At the HSE06 level, NbLaF7 (Pmmn) shows a computed lowest direct bandgap of 2.28 eV.
According to PBE, L12 Ni3Fe (Pm-3m) has a V/N of 11.1 Å³/atom. In the lab, it shows a volume of 11.14 Å³/atom (diffraction).
According to r2SCAN+rVV10, VNbLiF6 (P4_2nm) has a ΔEf of -3.07 eV per atom.
According to r2SCAN, La4Mn2P2O5 (P-4m2) has a computed bandgap energy of 0.95 eV.
According to r2SCAN, TaHf3C4 (Pm-3m) has a theoretical density of 13.13 g/cm3, an energy relative to competing phases of 15 meV per atom, a cohesive energy of 8.19 eV per atom and a DOS at EF of 0.18 per eV per atom.
At the r2SCAN level, NaNb3O6 (C2/m) shows a net magnetization of 0.00 μ_B/atom.
According to r2SCAN, BaMgF4 (P-62m) has a theoretical density of 4.48 g/cm3, an energy relative to competing phases of 110 meV per atom and a cohesive energy of 5.12 eV per atom. In experiments on BaMgF4 (Cmc21), the density is 4.5 g/cm³.
At the HSE06 level, ThRb2F6 (P-62m) shows a computed lowest direct bandgap of 8.78 eV.
According to r2SCAN, Ga9Pt2Np3 (Immm) has a net magnetization of 0.27 μ_B/atom.
According to r2SCAN, Be4Ni2Co3P (P4/nmm) (remark: the magnetic order is undecided) has a net magnetization of 0.03 μ_B/atom.
At the r2SCAN+U level, Cr4Sb3AsO16 (Immm) shows a computed bandgap energy of 1.76 eV.
According to PBEsol, Er3Ni2Al2Si2 (Amm2) (wavelength: 633, thickness: 10) has a smallest principal plasma frequency ħω_p of 2.63 eV, a plasma frequency anisotropy ωp,mid/ωp,max along the principal axes of 0.97, a reflectance at 633 nm of 53 %, a plasmonic figure of merit −ε′/ε″ at 633 nm of 0.00, a CIE 1976 lightness (L*) of 77 and a redness (a*) of -1.
According to r2SCAN, PdBa (Pnma) has a ΔEf of -0.56 eV per atom.
At the r2SCAN level, Al5AgS8 (F-43m) shows a computed bandgap energy of 1.93 eV.
At the r2SCAN level, Pt4Y5Lu (P4/mbm) shows a V/N of 23.5 Å³/atom.
At the HSE06 level, barite-type potassium perchlorate shows a V/N of 15.8 Å³/atom. Experimentally, it has a volume of 14.80 Å³/atom (120 K, diffraction).